Simulation summary

Crystal  Symmetry  lab value  Method  Result
InBN2  R-3m  -  GGA-PBEsol  density 7.221 g/cm³; mean distance to the nearest neighbour 1.988 Å; lattice constant a 2.871 Å; lattice constant c 14.85 Å; mean distance from the B site to its 6 nearest neighbours 1.890 Å
TaWCSi  No. 160  -  GGA-PBE  density 12.30 g/cm³; mean distance to the nearest neighbour 2.280 Å; lattice constant a 3.106 Å; lattice constant c 19.63 Å; mean distance from the W site to its 3 nearest neighbours 2.115 Å
orthorhombic LaScO3  Pnma  density = 5.786 g/cm³ (perovskite, from unit-cell volume), a = 5.791, b = 8.095, c = 5.68 Å (diffraction, on the paper's own axes)  GGA-PBE  density 5.672 g/cm³; mean distance to the nearest neighbour 2.171 Å; lattice constant a 5.843 Å; lattice constant b 8.151 Å; lattice constant c 5.700 Å; shortest distance from Sc to another atom 2.114 Å
PbGe7  Pmm2  -  LDA  density 6.152 g/cm³; mean distance to the nearest neighbour 2.468 Å; lattice constant a 4.050 Å; lattice constant b 13.42 Å; lattice constant c 7.106 Å; mean distance from the Pb site to its 4 nearest neighbours 2.639 Å